BeZnSTe in Cm, -1.6% biaxial strain in the (001) plane; SCAN; calculated smallest direct gap: 2.003 eV
Mg3Zn2CdSe6 in P31m; r2SCAN+D4; calculated smallest direct gap: 2.172 eV
SrTiO3 in P4mm; GW (G0W0 from PBE); calculated smallest direct gap: 3.765 eV; vs experimental value: SrTiO3 (Pm-3m): smallest direct gap 3.85 eV (spectroscopic ellipsometry at room temperature)
ScGa3Al2As6 in P3m1; r2SCAN meta-GGA; calculated smallest direct gap: 1.350 eV
c-BAs; DFT (PBEsol); calculated smallest direct gap: 3.261 eV; vs experimental value: smallest direct gap 4.12 eV (298 K, ellipsometry)
chalcopyrite CuInS2, +1.5% uniaxial strain along [110]; revPBE (remark: doubtful: the gap is so narrow that the bands may be crossed or inverted); calculated smallest direct gap: 0.130 eV; vs experimental value: unstrained CuInS2 (chalcopyrite, I-42d): band gap 1.55 eV
LaGe2TaO8 in I-4m2; DFT (PBEsol); calculated smallest direct gap: 2.970 eV
stephanite (Ag5SbS4); DFT-LDA; calculated smallest direct gap: 0.558 eV; vs experimental value: band gap 1.62 eV (stephanite, powder, diffuse reflectance spectroscopy)
ZnCdIn4O8 in F-43m; BLYP; calculated smallest direct gap: 0.853 eV
ordered Ge0.25Si0.75O2 in Fmm2, at 6 GPa; HSE06@PBE; calculated smallest direct gap: 6.882 eV
ordered Cd0.75Hg0.25Te in P-43m, at 4 GPa; DFT (PBEsol); calculated smallest direct gap: 0.457 eV; vs experimental value: Cd0.75Hg0.25Te (alloy, F-43m): optical gap 1.15 eV (film, electrodeposited as x = 0.72, annealed at 300 C with Hg loss, optical absorption)
ordered InSe0.75S0.25 in P3m1; PBE+D3(BJ); calculated smallest direct gap: 0.447 eV
VCuO4 in Imma, +3% uniaxial strain along [001], other dimensions held; r2SCAN meta-GGA; calculated smallest direct gap: 0.822 eV
Li4Ti2SiGeO10 in P-4m2, +2.4% biaxial strain in the (001) plane; DFT (PBE); calculated smallest direct gap: 3.675 eV
SnO in Pmn2_1, +0.5% biaxial strain in the (010) plane; DFT-LDA; calculated smallest direct gap: 1.880 eV; vs experimental value: unstrained SnO (P4/nmm): smallest direct gap 2.27 eV
ordered Sc0.5Al0.5N in P4/mmm, +2% biaxial strain in the (110) plane; r2SCANh; calculated smallest direct gap: 1.849 eV
La2O2Se in P-3m1, -2% uniaxial strain along [0001]; HSE06@PBE; calculated smallest direct gap: 4.140 eV
HfSiO4 in P2; HSEsol; calculated smallest direct gap: 6.372 eV
ZnSiN2 in R3m; AM05; calculated smallest direct gap: 0.782 eV
H2Se in P4_2nm; GW (G0W0 from PBE); calculated smallest direct gap: 5.577 eV
HfS3 in P2_1/m, +3% biaxial strain in the (001) plane; LDA (VWN); calculated smallest direct gap: 1.036 eV; vs experimental value: HfS3 (monoclinic ZrSe3-type, P21/m): smallest direct gap 2.3 eV (nanostructure, UV-vis-NIR absorption)
AlBN2 in P3m1, +1.5% biaxial strain in the (0001) plane; DFT (PBE); calculated smallest direct gap: 4.644 eV
ordered GeSe0.4Te0.6 in R-3m, at 0.5 GPa; DFT (PBEsol) (remark: doubtful: the gap is so narrow that the bands may be crossed or inverted); calculated smallest direct gap: 0.117 eV
cubic K3Bi in Fm-3m; DFT-LDA; calculated smallest direct gap: 0.243 eV
B1 MgO, +2.4% biaxial strain in the (111) plane, other dimensions held; GW (G0W0 from PBE); calculated smallest direct gap: 6.216 eV; vs experimental value: unstrained MgO (Fm-3m): band gap 7.83 eV
ordered Ge0.5Si0.5O2 in P2_1/c, +2.25% uniaxial strain along [001], other dimensions held; HSE06@PBE; calculated smallest direct gap: 4.793 eV
HPbOCl in Pnma, +6.75% shear strain between [001] and [010]; HSE06@PBE; calculated smallest direct gap: 4.420 eV
W2TeO9 in P4/mmm, -2% biaxial strain in the (001) plane; r2SCAN meta-GGA; calculated smallest direct gap: 2.073 eV
ordered Ga0.4Al0.6Sb in I-4m2; PBE+D4; calculated smallest direct gap: 0.672 eV
ZnBi2SnO6 in R3; DFT (PBEsol); calculated smallest direct gap: 3.227 eV
Ba2SnPbO6 in P4/mmm, at 2.5 GPa; HSE06 hybrid DFT; calculated smallest direct gap: 1.361 eV
In2GaAl3P6 in Cm, +2% uniaxial strain along [010], other dimensions held; HSE06@PBE; calculated smallest direct gap: 2.236 eV